{"compound": "monoclinic CaLi2N4NaPSr", "space_group": "P2_1", "method": "DFT-HSE06", "calculated lowest direct bandgap [eV]": 3.54, "calculated band gap in the presence of spin-orbit coupling [eV]": 3.51, "mass density [g cm⁻³]": 3.30, "signed distance to the hull of all other phases (positive above) [meV/atom]": 30}
{"compound": "hexagonal Ac2FrSbTe2", "space_group": "P6_3/mmc", "method": "r2SCAN+D4", "K0 [GPa]": 32}
{"compound": "tetragonal CoHNi7Si16", "space_group": "I4mm", "system": "without spin polarization", "method": "DFT-r2SCAN", "formation energy per atom [eV atom⁻¹]": -0.3}
{"compound": "hexagonal PdZnZr", "space_group": "P6_3/mmc", "method": "DFT-r2SCAN", "mass density [g cm⁻³]": 8.76, "signed distance to the hull of all other phases (positive above) [meV/atom]": -3, "cohesive energy per atom [eV atom⁻¹]": 4.35, "N(EF) [per eV per atom]": 0.64}
{"compound": "Y3SiTe2", "space_group": "C2/m", "method": "r2SCAN+rVV10", "shear modulus μ [GPa]": 40, "elastic modulus (E) [GPa]": 100}
{"compound": "monoclinic I4LuNa", "space_group": "P2/c", "method": "DFT-HSE06", "magnetic moment [μB/atom]": 0.0}
{"compound": "Pt3Al", "space_group": "P4/mbm", "measured": "formation enthalpy = -280 kJ/mol, or -0.7255 eV/atom (quoted from the de Boer 1988 and Pretorius 1991 compilations)", "method": "DFT-r2SCAN", "formation energy per atom [eV atom⁻¹]": -0.7}
{"compound": "Ga2S3", "space_group": "C2/m", "system": "(71-2) surface", "method": "DFT-r2SCAN", "remark": "perhaps lowered by a distortion", "surface energy σ [J/m²]": 0.3}
{"compound": "rhombohedral Ca4IrO6", "space_group": "R-3c", "method": "DFT-r2SCAN", "mass density [g cm⁻³]": 5.32, "signed distance to the hull of all other phases (positive above) [meV/atom]": 30, "cohesive energy per atom [eV atom⁻¹]": 5.55}
{"compound": "orthorhombic AlF7Th", "space_group": "P2_12_12_1", "system": "(110) surface", "method": "DFT-r2SCAN", "surface energy σ [J/m²]": 0.6}
{"compound": "monoclinic Ag2HgS4Si", "space_group": "Pc", "method": "DFT-r2SCAN", "mass density [g cm⁻³]": 5.30, "signed distance to the hull of all other phases (positive above) [meV/atom]": -12, "cohesive energy per atom [eV atom⁻¹]": 3.26}
{"compound": "hexagonal N2WZn", "space_group": "P6_3mc", "method": "DFT-HSE06", "calculated energy band gap [eV]": 0.6}